DFT results

r2SCAN run on florenskyite (TiFeP) finished: net magnetization = 0.0 Bohr magnetons per atom
HSE06 run on NaBiSe2 in R-3m finished: calculated direct band gap = 1.83 eV, calculated Eg (with SOC) = 1.08 eV
r2SCAN run on disodium zinc pyrophosphate in P21/c finished: shear modulus μ = 13 GPa, Young's modulus = 33 GPa
r2SCAN run on Nb2AlC MAX phase, (0001) surface (remark: on the Nb side of (0001), with the saddle 0.59 eV below the gas) finished: ΔE‡_diss from H2O(g) (r²SCAN) = 0.00 eV
r2SCAN run on La2Pd2Ge in C2/c finished: net magnetization = 0.0 Bohr magnetons per atom
r2SCAN run on ScNiC2 in P4/nmm, (111) surface, no spin finished: workfunction = 3.8 eV
r2SCAN+U run on Pb2V3O9 in Cc finished: D_calc = 6.17 g cm⁻³, decomposition energy (negative if stable) = 5 meV atom⁻¹
r2SCAN run on Sc3HfSi8 in Pmm2, (001) surface finished: E_surf = 1.6 J/m2
r2SCAN run on orthorhombic beryllium silicon nitride in Pna21, (120) surface finished: E_surf = 2.5 J/m2
HSE06 run on ordered Cd0.2Zn0.8S in P3m1 finished: calculated direct band gap = 2.58 eV, calculated Eg (with SOC) = 2.55 eV [expt.: Cd0.2Zn0.8S (alloy, F-43m): band gap 3.25 eV (film, 190 nm, optical absorption)]
G0W0@r2SCAN, before the exciton run on hafnium vanadate in Pa-3 finished: calculated Eg (G0W0, no excitonic correction) = 4.80 eV
r2SCAN+rVV10 run on Y5Si3 in P63/mcm, (10-12) surface finished: E_surf = 1.3 J/m2
r2SCAN+rVV10 run on Pb3GeSe4 in Pm-3m finished: net magnetization = 0.0 Bohr magnetons per atom
r2SCAN run on ScIn2Sn in P4/mmm, (212) surface finished: E_surf = 0.6 J/m2
HSE06 run on Ba3CaTi4O12 in I4mm finished: calculated energy band gap = 3.5 eV
r2SCAN run on TiMoN2 in Pmmn finished: elongation ratio of the Wulff shape = 1.26, equilibrium crystal shape (ECS) flatness = 1.04, area fraction of the dominant facet family in the Wulff shape = 53 %, area-weighted mean surface energy from the Wulff construction = 2.312 J/m2, E_f of a 5 nm nanoparticle = -1.014 eV per atom, equilibrium morphology sphericity = 0.93